First-principles data

In2S2Te in I41md was studied in DFT (PBEsol), where its heat of formation equals -0.46 eV per atom.

GeSi2 in P-3m1 (biaxially strained by -0.5% in the (0001) plane) was studied in WC, where its E_strain equals 0.686 meV atom⁻¹ and its average in-plane normal stress (+ tensile, − compressive) equals -1.035 GPa.

Within SG4, V2Zr2CN in P2/m is found to have an atomic volume of 13.3 Å3/atom.

SnPb4STe4 in R-3m (biaxially strained by +1% in the (10-10) plane) was studied in DFT (PBEsol), where its theoretical band gap Eg equals 0.17 eV.

PtNiCoSc3 in I4/mmm was studied in PET-OMat-S (machine-learned potential), where its bulk modulus equals 116 GPa.

wurtzite boron arsenide in P63mc (under uniaxial strain of -4.5% in the [0001] direction) was studied in WC, where its E_strain equals 35.16 meV atom⁻¹ and its uniaxial stress (tension positive) equals -18.94 GPa.

InY5 in P4/mmm was studied in HSE06 hybrid DFT, where its bulk modulus equals 43 GPa.

Within PET-OMat-S (machine-learned potential), Zn3Al in R-3m (biaxially strained by +1.5% in the (0001) plane) (remark: without LO-TO splitting) is found to have a highest Γ-point phonon frequency of 259 1/cm.

CdIn2SiN4 in I-42m was studied in HSE06 hybrid DFT, where its lowest zone-centre optic mode frequency (negative when imaginary) equals 126.0 1/cm.

Within HSE06 hybrid DFT, Cu2RhTi in I4/mmm is found to have a mean density of states in a window of roughly ±0.2 eV centred on EF of 0.307 states/eV per atom and an average vF of 5.064 10⁵ m/s.

Zn4W2Ti5Zr in I4/mmm was studied in r2SCAN meta-GGA, where its atomic volume equals 16.1 Å3/atom.

zinc-blende boron phosphide in F-43m (biaxially strained by -2% in the (110) plane) was studied in r2SCAN meta-GGA, where its lowest zone-centre optic mode frequency (negative when imaginary) equals 834.0 1/cm, its mean κ_lat (T = 300 K) equals 569.7 W/(m·K) and its average lattice thermal conductivity of the isotopically pure crystal at 300 K equals 643.6 W/(m·K). In experiments on unstrained BP (F-43m), the thermal conductivity is 540 W/(m K).

Within PET-OMat-S (machine-learned potential), Fe9Zn2Cd in Cmmm is found to have a Debye temperature from elastic wave velocities of 489.5 K.

Within PET-OMAD-S (machine-learned potential), CuPtScMg in F-43m (remark: without LO-TO splitting) is found to have a highest Γ-point phonon frequency of 286 1/cm.

Within mBEEF, CsCl-type ZnLu is found to have a mean density of states in a window of roughly ±0.2 eV centred on EF of 0.732 states/eV per atom and an average vF of 4.750 10⁵ m/s.

Within HSE06 hybrid DFT, Ta2PtCu3 in R-3m is found to have an atomic volume of 14.3 Å3/atom.

NiIrTa in Imm2 was studied in HSE06 hybrid DFT (remark: without LO-TO splitting), where its highest Γ-point phonon frequency equals 229 1/cm.

Zn2CdTe3 in C2221 was studied in r2SCAN meta-GGA, where its atomic volume equals 30.7 Å3/atom.

ordered MgSe0.5Te0.5 in R-3m was studied in PET-OMAD-S (machine-learned potential), where its heat of formation equals -1.02 eV per atom.

Within HSE06 hybrid DFT, corundum-type V2O3 in R-3c (-3.6% biaxial strain in the (10-10) plane) is found to have an atomic volume of 9.8 Å3/atom. When unstrained V2O3 (R-3c) is measured, the volume is 9.88 Å³/atom (diffraction).

InAgIrMg in F-43m was studied in DFT (PBEsol), where its heat of formation equals -0.18 eV per atom.

Ti4C5 in I4/m was studied in HSE06 hybrid DFT, where its mean density of states in a window of roughly ±0.2 eV centred on EF equals 0.275 states/eV per atom.

Within HISS, Ga4Co3Mn in P4/mmm is found to have a theoretical band gap Eg of 0.00 eV.

Within r2SCAN meta-GGA, Pt4Co in I4/mmm is found to have a mean density of states in a window of roughly ±0.4 eV centred on EF of 1.108 states/eV per atom, a spin polarization near EF of -23.39 % and a maximum atom-resolved spin moment of 2.245 μB.

CsKH2 in R3m was studied in DFT (PBEsol), where its static relative permittivity equals 8.1.

Within PET-OMat-S (machine-learned potential), RbGaGeBr6 in P312 is found to have a bulk modulus of 13 GPa.

B8 barium monoxide (under uniaxial strain of +2.4% in the [1-100] direction, other dimensions fixed) was studied in B3LYP (remark: without LO-TO splitting), where its highest Γ-point phonon frequency equals 417 1/cm. When unstrained BaO (Fm-3m) is measured, the highest zone-centre phonon is 146 cm⁻¹ (infrared TO mode).

stibnite antimony sulfide (under uniaxial strain of +2% in the [001] direction, other dimensions fixed) was studied in HSE06+D3, where its theoretical minimum direct band gap equals 2.021 eV, its E_strain equals 1.078 meV atom⁻¹ and its uniaxial stress (tension positive) equals 0.704 GPa. In experiments on unstrained Sb2S3 (Pnma), the smallest direct gap is 1.72 eV (single crystal, direct, optical absorption).

Within GFN1-xTB (tight binding), GeSi3 in P3m1 (-2.4% biaxial strain in the (0001) plane) is found to have an E_strain of 15.26 meV atom⁻¹ and an average in-plane normal stress (+ tensile, − compressive) of -4.648 GPa.

CuCo in Amm2 was studied in r2SCAN meta-GGA, where its lowest zone-centre optic mode frequency (negative when imaginary) equals -134.5 1/cm.

Within vdW-DF-cx, Ir2RuW in P4/mmm is found to have a mean density of states in a window of roughly ±0.2 eV centred on EF of 0.510 states/eV per atom and an average vF of 5.441 10⁵ m/s.

Within r2SCAN meta-GGA, Mg3CaSe4 in Cm is found to have a heat of formation of -1.58 eV per atom.